La2NiTiO6 (space group P21/c) / r²SCAN+U / calculated E$_g$: 3.50 eV
Hf2Mn3Ir (space group P63/mmc) / r2SCAN / volume: 15.9 Å^3/atom
Mn$_{17}$Fe$_{12}$ (space group I$\bar{4}$3m) / r2SCAN / ρ$_{calc}$: 6.99 g/cm3 / energy above the lowest-energy combination of other phases: 112 meV atom⁻¹ / cohesive energy (E$_{coh}$): 3.71 eV/atom / DOS(E$_F$): 0.57 per eV per atom
Ba$_6$Ni$_5$O$_{15}$ (space group R32) / r2SCAN / shear modulus of elasticity: 51 GPa / modulus of elasticity in tension: 132 GPa
Cu$_3$PSe$_3$S (space group Cm) / r2SCAN / formation energy: -0.24 eV/atom
VNiGe (space group Pnma), (210) surface / r2SCAN / E$_{vac}$ − E$_F$: 4.75 eV
Gd$_3$Ga$_5$O$_{12}$ garnet / r²SCAN+U ΔSCF, scaled to measurement / estimated energy of the first Ce³⁺ 4f–5d absorption band: 2.84 eV
Ba$_3$CaPb$_2$O$_8$ (space group Pm), (011) face / r2SCAN / E$_{surf}$: 0.65 J/m2
Na$_2$ZnSnS$_4$ (space group Pc) / r2SCAN / ρ$_{calc}$: 2.97 g/cm3 / energy above the lowest-energy combination of other phases: 33 meV atom⁻¹ / cohesive energy (E$_{coh}$): 3.33 eV/atom
Al8Fe4Ho (space group I4/mmm, #139) / r2SCAN / volume: 14.5 Å^3/atom
MgIn$_2$GeN$_4$ (space group I$\bar{4}$2m) / r2SCAN / ρ$_{calc}$: 5.84 g/cm3 / energy above the lowest-energy combination of other phases: 40 meV atom⁻¹ / cohesive energy (E$_{coh}$): 4.06 eV/atom
HfTiSb (space group I4/mmm), (110) surface / r2SCAN / E$_{surf}$: 1.44 J/m2
Sm2ErGa2 (space group P4/mbm), (201) surface / r2SCAN / E$_{vac}$ − E$_F$: 3.50 eV
LaZn$_3$Ge (space group Cmcm), (110) face / r2SCAN / E$_{surf}$: 1.07 J/m2
Mn$_3$WO$_6$ (space group R3) / r2SCAN / volume: 11.3 Å^3/atom; vs measured: Mn3WO6 (R-3): volume = 11.96 Å³/atom (diffraction)
InNbO$_3$ (space group R3m) / r2SCAN / volume: 13.7 Å^3/atom